Computed values

| Crystal | Symmetry | System | experiment | Theory | Remark | Result |
|---|---|---|---|---|---|---|
| Ba4SrCaO6 | C2/m | - | - | MACE-MPA-0 (machine-learned potential) | - | ΔE_f -2.66 eV atom⁻¹ |
| Bi2O2Te | I4/mmm | substitutional tin impurity at the bismuth site (Sn_Bi), 1 out of 10 | - | r²SCAN | - | unit-cell parameter a 3.970 angstrom; cell length c 13.03 angstrom; mean dopant–neighbour distance over the 4 closest atoms 2.300 angstrom; change in average atomic volume 0.967 % |
| (100)-oriented Ag2Te2Se surface | C2/m | 13.8 Å thick layer | - | HSE06 | - | computed band gap 0.00 eV |
| (100)-oriented TlPbBr3 surface | Cmcm | 8.7 Å thick layer | - | HISS+SOC | - | computed smallest valence-to-conduction band gap at the same k-point 3.322 eV |
| (100)-oriented CuBiS2 surface | Fdd2 | 5.7 Å thick layer | - | PBEsol | - | specific surface energy 0.46 J/m² |
| Sr2RuGa3 | P63/mmc | - | - | PET-OMAD-S (machine-learned potential) | - | polycrystalline shear modulus in the Voigt-Reuss-Hill approximation 30.02 GPa; VRH-averaged elastic modulus E 75.46 GPa; C11 72.91 GPa; C12 22.56 GPa; C13 48.26 GPa; C33 117.8 GPa |
| ZrS2Br2 | P-1 | sheet, 1 layer | - | r2SCAN+D3(BJ) | - | ionisation energy 6.43 eV |
| (110)-oriented V4W3Mn surface | P4/mmm | 6.4 Å thick layer | - | PBEsol | - | specific surface energy 3.31 J/m² |
| NbSe2 | P63/mmc | substitutional ruthenium impurity at the niobium site (Ru_Nb) (site 2 of 2), 1 out of 16 | - | r2SCAN+D3(BJ) | - | substitution energy 1.10 eV |
| CoAg2Al2 | Fmmm | - | - | LDA | - | total magnetic moment per atom 0.32 Bohr magnetons per atom |
| TlCl | Fm-3m | - | TlCl (Fm-3m): a = 6.3 Å (film) | r²SCAN | - | unit-cell parameter a 6.430 angstrom |
| Ti4N2PSb | P-6m2 | neutral antisite titanium on the antimony sublattice (Ti_Sb), supercell size: 32 atoms | - | TM | - | DOS near E_F (about ±0.4 eV) 0.561 states/eV per atom |
| (110)-oriented Ta5Mo3 surface | P4/mmm | 6.8 Å thick layer | - | EAM (force field) | - | specific surface energy 2.09 J/m² |
| ZrTiPd2Cu2Al2 | P-4m2 | substitutional tungsten impurity at the titanium site (W_Ti), 1 out of 4 | - | HSE06 | - | substitution energy 2.37 eV |
| Heusler MnFe2Si | - | - | - | AM05 | - | DOS near E_F (about ±0.4 eV) 0.852 states/eV per atom; largest local spin magnetic moment μ_spin 2.321 Bohr magnetons |
| Cs2Mg2Zn6As5P | Fmm2 | - | - | r2SCAN-L | doubtful: it includes the strain energy of another functional's geometry | ΔE_f -0.49 eV atom⁻¹ |
| HfMo2O8 | - | nanosheet | - | r²SCAN | - | ionisation energy 9.20 eV |
| Ba2PrSbO6 | R-3 | - | - | PBEsol | - | computed largest eigenvalue gap in the neighborhood of the Fermi level 2.937 eV; computed energy of the lowest unoccupied state relative to the highest occupied state 0.000 eV |
| FeNi5 | Amm2 | substitutional platinum impurity at the iron site (Pt_Fe), 1 out of 6 | - | r²SCAN | - | DOS near E_F (about ±0.4 eV) 1.046 states/eV per atom; spin polarization around the Fermi energy -71.59 %; total magnetization of the cell 36.19 Bohr magnetons; largest local spin magnetic moment μ_spin 3.096 Bohr magnetons |
| NaMoO2 | P-1 | substitutional vanadium impurity at the molybdenum site (site 2 of 2), 1 out of 8 | - | PBEsol | - | substitution energy -0.87 eV |
| Nb2Rh2InSb | I-42d | - | - | HSE06 | - | computed largest eigenvalue gap in the neighborhood of the Fermi level 0.876 eV; computed energy of the lowest unoccupied state relative to the highest occupied state 0.876 eV |
| NpAsS | P4/nmm | neutral As interstitial, 24-atom cell | - | PBEsol | - | DOS near E_F (about ±0.4 eV) 1.698 states/eV per atom; spin polarization around the Fermi energy 84.74 %; total magnetization of the cell 27.74 Bohr magnetons; largest local spin magnetic moment μ_spin 3.240 Bohr magnetons |
| Ag2CO3 | P-6 | substitutional boron impurity at the carbon site (B_C) (site 1 of 3), 1 out of 6 | - | mBEEF | doubtful: it includes the strain energy of another functional's geometry | substitution energy -2.08 eV |
| Sc3CAs | Cmcm | - | - | PET-OMat-S (machine-learned potential) | - | ΔE_f -0.89 eV atom⁻¹ |